Computed values

formula	symmetry	case	experiment	functional	remark	result
ceria (CeO2)	-	(111)-plane biaxial strain: +1.5%	unstrained CeO2 (fcc, Fm-3m): density = 7.2 g/cm³; unstrained CeO2 (fluorite, Fm-3m): a = 5.411 Å (powder, after six TPR/OSC redox cycles, XRD)	r2SCAN meta-GGA	-	lattice parameter along the a axis 5.459 Å; mass per unit volume 7.030 g/cm³; nearest-neighbor distance averaged over all atoms 2.318 Å; min. Ce–1NN distance 2.318 Å; longest Ce bond length in the first coordination shell 2.379 Å; out-of-plane strain ε⊥ for the (111) orientation -1.687 %
NiSi2	Fm-3m	-	-	PET-OMAD-S (machine-learned potential)	-	polycrystalline longitudinal sound velocity 6.749 km s⁻¹; transverse sound velocity vt of the polycrystalline aggregate 3.188 km s⁻¹; ΘD (elastic) 453.2 K
B2 PdCu	Pm-3m	-	formation enthalpy = -25.3 kJ/mol	DFT (PBEsol)	-	E_form -0.11 eV/atom
BeHg3Te4	P-4m2	-	-	N12	-	elastic stiffness constant C44 23.52 GPa; Hill-averaged Poisson ratio 0.318; polycrystalline longitudinal sound velocity 2.960 km s⁻¹; transverse sound velocity vt of the polycrystalline aggregate 1.531 km s⁻¹; ΘD (elastic) 161.2 K
MoNi	P4/mmm	-	-	r2SCAN+rVV10	-	in-plane ρ0 × λ (⊥ c) 4.947 10⁻¹⁶ Ω m²; ρλ product along [001] 7.869 10⁻¹⁶ Ω m²
Ba2AuSb	P4/mmm	on the lattice of Sr2AuSb	-	r2SCAN meta-GGA	-	near-Fermi-level density of states (DOS, window half-width ≈ 0.2 eV) 0.279 states/eV per atom; Fermi-surface average of vF 5.610 10⁵ m/s; polarization-averaged intraband plasma energy 2.890 eV; unscreened plasma energy in the basal plane 1.996 eV; free-carrier plasma energy in the c direction 4.132 eV; orientationally averaged ρλ figure of merit 36.48 10⁻¹⁶ Ω m²
antiperovskite Cu3ZnN	-	-	-	SevenNet-0 (machine-learned potential)	-	polycrystalline longitudinal sound velocity 4.546 km s⁻¹; transverse sound velocity vt of the polycrystalline aggregate 1.713 km s⁻¹; ΘD (elastic) 255.0 K
TiReSn2S8	C2/m	on the lattice of ZrReSn2S8	-	DFT (PBEsol)	without LO-TO splitting	top zone-centre optical mode 358 1/cm
Ba2AgAuO4	C2/m	strained +1.12% in shear between [100] and [001]	-	PET-OMAD-S (machine-learned potential)	without LO-TO splitting	top zone-centre optical mode 550 1/cm
W3Ru	Immm	-	-	SevenNet-l3i5 (machine-learned potential)	-	lowest optical phonon frequency at Γ (imaginary shown as negative) 79.67 1/cm
Sn6Si5Ge	Cm	-	-	DFT (PBEsol)	doubtful: it relaxed to a cell whose proportions differ from the given one's by over 8%	E_form 0.09 eV/atom
Sn6SiO8	F-43m	-	-	DFT (PBEsol)	without LO-TO splitting	top zone-centre optical mode 822 1/cm
Ca8Zn3Ag	P422	-	-	HSE06 hybrid DFT	-	calculated band gap 0.00 eV
B4P2AsSb	Pmm2	-	-	r2SCAN meta-GGA	-	longest P bond length in the first coordination shell 2.021 Å
PbZnSeTe	R3m	-	-	r2SCAN+rVV10	-	effective mass of electrons 0.49 mₑ
Li2GaRhO4	P2/m	-	-	r2SCAN+D3(BJ)-ATM	-	effective mass of electrons 1.06 mₑ